Simulation summary

compound, space group, case, method, mean atomic volume [Å3/atom], observed
NiS3, P21, -, PBE, 24, -
monoclinic Br₃MoSe, "C2/m, No. 12", -, r²SCAN+rVV10, 26, -
TlSrLaCuO5, Aem2, -, r2SCAN, 14, -
Gd3Zr2B10, P6/mmm, -, PBE, 11, -
tetragonal Au₂La₂Pb, "P4/mbm, No. 127", -, PBE, 28, -
cubic GdLiSn, "F-43m, No. 216", -, PBE, 24, -
tetragonal Fe₂La₃Mn₂Si₄, "I-4m2, No. 119", -, r2SCAN, 20, -
tetragonal Co₂CsO₄, "I-4, No. 82", -, HSE06, 19, -
trigonal ClHO₃Si₂, "P3, No. 143", -, r²SCAN+rVV10, 18, -
monoclinic iridium(IV) sulfide, "C2/m, No. 12", -, r2SCAN, 17, IrS2 (Pnma): volume 16.54 Å³/atom (diffraction)
tetragonal AgAs₂La, "P4/nmm, No. 129", -, r2SCAN, 23, -
cubic BLu, "Fm-3m, No. 225", spin-paired calculation, r2SCAN, 17, -
Li2TaNbSe4, P-6m2, -, r²SCAN+rVV10, 18, -
rhombohedral calcium sulphate, "R3m, No. 160", -, r2SCAN, 13, CaSO4 (Cmcm): volume 12.76 Å³/atom (diffraction)
monoclinic O₄PtRh₂, "P2/c, No. 13", -, r2SCAN, 13, -
monoclinic Cs₂Np₂O₇, "C2/m, No. 12", -, r2SCAN, 19, -
hexagonal RbSe₄Ta₂, "P-6m2, No. 187", spin-paired calculation, PBE, 27, -
K2AgCuF6, Fm-3m, -, HSE06, 15, -
tetragonal I₃Li₅O, "P4/mmm, No. 123", -, PBE, 21, -
monoclinic BaLiO₄V, "Cc, No. 9", -, r²SCAN+rVV10, 15, -
monoclinic lead fluoride sulfate, "C2/c, No. 15", -, r2SCAN, 14, volume 14.53 Å³/atom (diffraction)
monoclinic Rb₂S₅Tl₈, "C2, No. 5", -, r²SCAN+rVV10, 30, -
tetragonal BrF₅PbSn₂, "P4mm, No. 99", -, r²SCAN+rVV10, 17, -
CsScO2, P63/mmc, -, HSE06, 16, -